Cs2RuF2I3Br (Fmm2) by optB88-vdW => net spin moment 0.22 μB/atom
Cr2TeO6, (001) film, about 9 Å thick, with S for the outermost O by DFT-LDA => net spin moment 0.44 μB/atom
rubidium iron molybdate (10-10) surface (P-3, No. 147), 4.9 Å thick by HSEsol (remark: not the ground state) => net spin moment 0.25 μB/atom
RhNiCu2 (11-20) surface (R-3m, No. 166), 7.7 Å thick by MS-B86bl => net spin moment 0.22 μB/atom
FeCo5 (10-10) surface (P-3m1, No. 164), 6.8 Å thick by DFT (r2SCAN) (remark: doubtful: the cells may differ in a second way, such as a distortion that only some of them made, so their differences needn't come from the stated change) => net spin moment 1.93 μB/atom
cobalt(II) fluorosulfate (P-3, No. 147), 2D sheet, number of layers: 1 by rVV10 => net spin moment 0.27 μB/atom
RuIrCo3 (010) surface (Imm2, No. 44), 7.1 Å thick by BEEF-vdW => net spin moment 0.81 μB/atom
Ba2CoWO6 (Fm-3m, No. 225) by DFT-LDA => net spin moment 0.30 μB/atom; vs observed: saturation moment per atom = 0.21 μB (in a saturating field, 1.6 K, pulsed-field magnetization)
Fe3N2 (Pnma, No. 62) by AM05 => net spin moment 1.32 μB/atom
HfTi2VO8, film, in (001) orientation,, thickness t ≈ 10 Å (ordered-cell indices), S substitution at the outermost O sites by HISS => net spin moment 0.12 μB/atom
Y2Fe2CSn2 (010) surface (C2/m, No. 12), 8.1 Å thick by DFT (PBEsol) => net spin moment 0.26 μB/atom
CaMnF6 (010) surface (C2/m, No. 12), 5.7 Å thick by hybrid DFT (HSE06) => net spin moment 0.38 μB/atom
ordered Ba0.5Ca0.5Mn2Bi2 (Pm, No. 6) by hybrid DFT (HSE06) (remark: not the ground state; doubtful: it relaxed to a cell whose proportions differ from the given one's by over 8%) => net spin moment 1.98 μB/atom
Pt5Ni (10-10) surface (P-62m, No. 189), 12.2 Å thick by DFT (r2SCAN) => net spin moment 0.50 μB/atom
Rh3Co7 (010) surface (Amm2, No. 38), 12.8 Å thick by GAM => net spin moment 1.57 μB/atom
Ti8Co3Ni (C2/m, No. 12) by DFT (r2SCAN) => net spin moment 0.14 μB/atom
CaMnOS (100) surface (Cmc2_1, No. 36), 9.4 Å thick by r²SCAN+rVV10 (remark: not the ground state) => net spin moment 1.25 μB/atom
protactinium(IV) chloride (110) surface (I4_1/amd, No. 141), 8.8 Å thick by DFT (PBEsol) (remark: doubtful) => net spin moment 0.20 μB/atom
CoIn2Te4 (C2, No. 5) by rMS-RPBEl => net spin moment 0.42 μB/atom
Fe5Rh3 (Im-3m, No. 229) by DFT-LDA => net spin moment 2.13 μB/atom
Co5NiGa6 (Cmmm, No. 65) by DFT (PBEsol) => net spin moment 0.14 μB/atom
Gd2BiO2 (Fmmm, No. 69) by hybrid DFT (HSE06) => net spin moment 2.80 μB/atom
zircon-type praseodymium chromate(V), (110) slab, 5.1 Å thick by PBEsol+SOC => net spin moment 0.49 μB/atom
Fe4Ni, film, in (10-11) orientation,, ~8 Å thick ({733} of the parent cubic lattice), outermost Fe replaced by Cu by DFT (r2SCAN) => net spin moment 2.11 μB/atom